DFT results

F6MoSr [P312, trigonal] (+0.8% biaxial strain in the (11-20) plane) was studied in AM05, where its volume per atom equals 16.4 Å3/atom.
Hf2TaZr [Fm-3m, cubic] was studied in r2SCAN, where its volume per atom equals 21.0 Å3/atom.
Within BEEF-vdW, CN2TiV2 [P3m1, trigonal] is found to have a volume per atom of 9.3 Å3/atom.
Within HISS, bcc Li (-2.4% uniaxial strain along [001]) is found to have a volume per atom of 21.3 Å3/atom. Experimentally, unstrained Li (Im-3m) has a volume of 21.61 Å³/atom (293 K, diffraction).
Within HSE06, HfO6TiW [P1, triclinic] is found to have a volume per atom of 20.9 Å3/atom.
ScMo5 [C2/m] (at 6 GPa) was studied in r2SCAN, where its volume per atom equals 15.8 Å3/atom.
Cs2I6Pt [Fm-3m, cubic] was studied in PBEsol, where its volume per atom equals 39.9 Å3/atom. As measured, it has a volume of 38.59 Å³/atom (diffraction).
Within r2SCAN, InAl4BiSb4 [Cm] is found to have a volume per atom of 31.0 Å3/atom.
AlAuCuHf [F-43m, cubic] was studied in MACE-MPA-0 (machine-learned potential), where its volume per atom equals 16.5 Å3/atom.
Within HSE06, AlMg3Sc3Zn2 [P-62m, hexagonal] is found to have a volume per atom of 20.3 Å3/atom.
Within r2SCAN, HgS7SeZn7 [P3m1, trigonal] is found to have a volume per atom of 20.6 Å3/atom.
As2MgO6 [C2/m, monoclinic] was studied in LDA, where its volume per atom equals 11.9 Å3/atom.